Calculated properties

Task: estimate the GW (G0W0@r²SCAN) result for thortveitite-type Y2Si2O7.
Answer: theoretical E_gap 7.64 eV

Task: estimate the r²SCAN+rVV10 result for KMgCl3 [Pm-3m].
Answer: theoretical E_gap 5.35 eV

Q: What does HSE06 give for Li3NbSe4 [P-43m]?
A: The theoretical E_gap is 3.08 eV.

Task: estimate the r²SCAN+rVV10 result for ScInF6 [R-3].
Answer: theoretical E_gap 6.83 eV

Q: What does HSE06 give for Rb2S [Pnma]?
A: The theoretical E_gap is 3.12 eV.

Task: estimate the r²SCAN+rVV10 result for Pt2Bi3Sb [R-3].
Answer: theoretical E_gap 0.00 eV

Q: What does PBE give for BaRu2P2 [I4/mmm]?
A: The theoretical E_gap is 0.00 eV.

In the lab, WO2Cl2 (Cc) shows a band gap of 2.8 eV (UV-vis diffuse reflectance).
Q: What does HSE06 give for WO2Cl2 [Pmc21]?
A: The theoretical E_gap is 3.26 eV.

Task: estimate the HSE06 result for spinel Y2CdSe4 [Fd-3m].
Answer: theoretical E_gap 1.49 eV

In experiments on Ba2OTe (P4/nmm), the optical gap is 2.93 eV (for light polarised perpendicular to c, at an unstated temperature, by optical absorption, on a thin flake of a single crystal).
Task: estimate the HSE06 result for Ba2OTe [R-3m].
Answer: theoretical E_gap 1.73 eV

Q: What does HSE06 give for RbPbSnTe2Cl [Pmn2_1]?
A: The theoretical E_gap is 1.03 eV.

Q: What does r2SCAN give for BaIr2GeSi [I4mm]?
A: The theoretical E_gap is 0.00 eV.